Task: estimate the PBEsol result for TiNbO4 (I-4m2) (-0.8% uniaxial strain along [110]).
Answer: electronic DOS in a window of about ±0.2 eV centered on the Fermi energy 0.631 states/eV per atom, DOS spin polarization near E$_{F}$ 53.61 %, largest single-site spin moment (m$_{max}$) 0.354 Bohr magnetons, strain energy E$_{s}$ 0.319 meV per atom and tension-positive uniaxial stress -0.990 GPa

Q: What does optB88-vdW give for a two-dimensional (2D) nanosheet of ordered Mo$_{0.5}$W$_{0.5}$Te$_{2}$ (+1.5% biaxial strain in its plane)?
A: The lowest optical phonon frequency at Γ (imaginary shown as negative) is 70.13 cm⁻¹.

Q: What does PBE give for Ti$_{13}$Cr$_{8}$Al$_{9}$ (R3m)?
A: The largest single-site spin moment (m$_{max}$) is 3.020 Bohr magnetons.

Task: estimate the PBE result for CdTe (P63/mmc).
Answer: cell volume per atom 29 Å³ per atom
When CdTe (F-43m) is measured, the volume is 34.01 Å³/atom (diffraction).

Task: estimate the TPSS result for ordered Ba$_{0.5}$Sr$_{0.5}$TiO$_{3}$ (Pm) (+1.6% biaxial strain in the (100) plane).
Answer: harmonic mean of the directional hole effective masses 1.176 m_e

Task: estimate the PBEsol result for Ba2ZrGeO6 (Amm2).
Answer: harmonic mean of the directional hole effective masses 1.451 m_e, Voigt–Reuss–Hill shear modulus 80.00 GPa, Young's modulus (Voigt–Reuss–Hill average) 197.8 GPa, Poisson's ratio from the Hill-averaged bulk and shear moduli 0.236 and speed of sound (longitudinal, polycrystalline) 5.943 km/s

Q: What does r2SCAN give for Zr$_{2}$Fe$_{3}$Ge (P6$_{3}$/mmc)?
A: The electronic DOS in a window of about ±0.4 eV centered on the Fermi energy is 0.496 states/eV per atom, the DOS spin polarization near E$_{F}$ is -2.66 % and the largest single-site spin moment (m$_{max}$) is 2.303 Bohr magnetons.

Q: What does HSE06 give for LiAuRe2O8 (I-4)?
A: The calculated electronic band gap is 2.3 eV.

Q: What does rSCAN give for a two-dimensional (2D) nanosheet of SnPtS$_{2}$Se$_{2}$ (remark: doubtful: it includes the strain energy of another functional's geometry)?
A: The heat of formation is -0.5 eV atom⁻¹.

Task: estimate the HSE06@PBE result for ordered Ge$_{0.125}$Si$_{0.875}$C (P3m1) (+0.75% shear strain between [1-100] and [0001]).
Answer: calculated electronic band gap 2.9 eV

Task: estimate the PBEsol result for Cs$_{2}$SiF$_{6}$ (Fm$\bar{3}$m) (remark: without LO-TO splitting).
Answer: maximum zone-center phonon frequency (no LO-TO splitting) 708 cm⁻¹
Measurements on it find a highest zone-centre phonon of 723 cm⁻¹ (powder, infrared absorption in Nujol mull).

Q: What does WC give for RuCoNi (P3m1) (+3% biaxial strain in the (0001) plane, other dimensions held)?
A: The electronic DOS in a window of about ±0.2 eV centered on the Fermi energy is 1.507 states/eV per atom, the avg. Fermi velocity v$_{F}$ is 2.846 10⁵ m/s, the DOS spin polarization near E$_{F}$ is -18.55 % and the largest single-site spin moment (m$_{max}$) is 1.499 Bohr magnetons.